compound  symmetry  system  observed  theory  remark  result
TlCl  Fm-3m  -  TlCl (Fm-3m): a = 6.3 Å (film)  r²SCAN  -  lattice constant a 6.430 Å
Ba4SnGeO8  Pm  -  -  HSE  -  formation energy -2.4 eV per atom
intermetallic SrAg7Zn5  C2, monoclinic  gallium incorporated on the zinc sublattice (Ga_{Zn}) (next to 6 Ag and 4 Zn), site fraction 1/10  -  r²SCAN  -  density of states within about 0.4 eV of the Fermi level 0.318 states/eV per atom
intermetallic FeCo2Pt  P4mm, tetragonal  (110) surface plane, thickness t = 5.6 Å  -  r²SCAN  -  net magnetic moment 1.8 μB per atom
Cd2Zn3S4Se  Imm2, orthorhombic  -  -  r²SCAN  -  volume 22 Å³ per atom
Sn3SiO8  P3, trigonal  -  -  r²SCAN  -  mean electron effective mass 0.50 electron masses
zirconium platinum silicide (Zr2PtSi2)  P4/mbm, tetragonal  (100) surface plane, thickness t = 6.3 Å  -  HSE  doubtful: it includes the strain energy of another functional's geometry  surface energy 2.0 J/m²
GeSbF5  P1, triclinic  tin incorporated on the antimony sublattice (Sn_{Sb}) (site 2 of 2), site fraction 1/4  -  LDA  -  theoretical widest gap near the Fermi level 2.721 eV; theoretical gap between filled and empty levels 0.207 eV
tungsten aluminum oxide (WAlO4)  Cmmm, orthorhombic  -  -  HSE  -  density of states within about 0.4 eV of the Fermi level 0.062 states/eV per atom
BiAs3Se6  P21/m, monoclinic  (010) surface plane, thickness t = 3.8 Å  -  r²SCAN  doubtful: it includes the strain energy of another functional's geometry  surface energy 0.1 J/m²
niobium molybdenum sulfide (Nb2MoS6)  -  free-standing 2D crystal  -  SCAN  -  density of states within about 0.4 eV of the Fermi level 0.586 states/eV per atom
TiNbNi2  Imma  -  -  TM  doubtful: it includes the strain energy of another functional's geometry  energy of mixing from TiNi and NbNi in the P4/nmm structure -40.52 meV/atom
scandium titanium platinum nitride (ScTi2PtN)  I4/mcm, tetragonal  neutral vacancy on the scandium sublattice (V_{Sc}), 30-atom host supercell  -  HSE  -  density of states within about 0.4 eV of the Fermi level 0.361 states/eV per atom
tin germanide (Sn7Ge9)  Cm, monoclinic  neutral vacancy on the germanium sublattice (V_{Ge}) (site 3 of 9), 48-atom host supercell  -  GGA-PBEsol  -  density of states within about 0.4 eV of the Fermi level 0.187 states/eV per atom
PdAg4Zn5  P4/mmm  -  -  HSE  -  theoretical band gap 0.0 eV
Al2SnI4Br2  P1, triclinic  -  -  SOGGA11  -  theoretical band gap 2.6 eV
In2PAs  P3m1, trigonal  neutral vacancy on the phosphorus sublattice (V_{P}), 36-atom host supercell  -  r²SCAN  doubtful  net spin moment of the cell 0.239 μB; largest spin moment on one atom 0.022 μB
V4PS8  F-43m, cubic  indium incorporated on the vanadium sublattice (In_{V}), site fraction 1/8  -  GGA-PBEsol  -  density of states within about 0.4 eV of the Fermi level 0.549 states/eV per atom; spin polarisation near the Fermi level -0.30 %; largest spin moment on one atom 0.338 μB
kawazulite (Bi2Te2Se)  -  oxygen incorporated on the selenium sublattice (O_{Se}), site fraction 1/7  undoped Bi2Te2Se (kawazulite, rhombohedral tetradymite-type, R-3m): band gap 0.3 eV (single crystal, 295 K, infrared reflectance with Kramers-Kronig analysis)  r²SCAN+D3(BJ)  -  theoretical widest gap near the Fermi level 0.503 eV; theoretical gap between filled and empty levels 0.503 eV
WAs2 (tungsten diarsenide)  C2/m, monoclinic  selenium incorporated on the tungsten sublattice (Se_{W}), site fraction 1/12  -  HSE  -  density of states within about 0.4 eV of the Fermi level 0.282 states/eV per atom
ruthenium rhodium aluminum silicide (RuRhAlSi)  F-43m, cubic  neutral aluminum on the silicon site (Al_{Si}), 32-atom host supercell, chemical potentials taken from the elemental phases  -  PET-OMat-S (machine-learned potential)  -  formation energy -1.0 eV
Pb4Cd2S3Se3  C2/m, monoclinic  -  -  LDA  doubtful: the gap is so narrow that the bands may be inverted  hole mass (harmonic mean over directions) 0.228 m_e
ZrTiPt2Si2  Pmc21  (010) surface, 14.9 Å film  -  GGA-PBEsol  -  surface energy 2.5 J/m²
Ta8Nb5  P-1  -  -  MACE-MPA-0 (machine-learned potential)  -  formation energy 0.0 eV per atom